When Fe2Ti2Zr2As3 (#38) is calculated with LDA, the calculated band gap is 0.00 eV.
When the (10-10) surface of Y3PSe2 (P-3m1) (13.8 Å film) is calculated with rMS-RPBEl, the density of states within about 0.2 eV of the Fermi level is 0.385 states/eV per atom.
When BiVO4 (Pbcn) is calculated with HSE06, the volume is 13.4 Å³/atom. Experiment gives it a volume of 13.44 Å³/atom (diffraction).
We ran r2SCAN on Ti4CdCu (Cmmm) (remark: doubtful: the cell and its end members may not have kept one structure) and found that its energy of mixing from Ti2Cu and Ti2Cd in the I4/mmm structure is 57.27 meV/atom.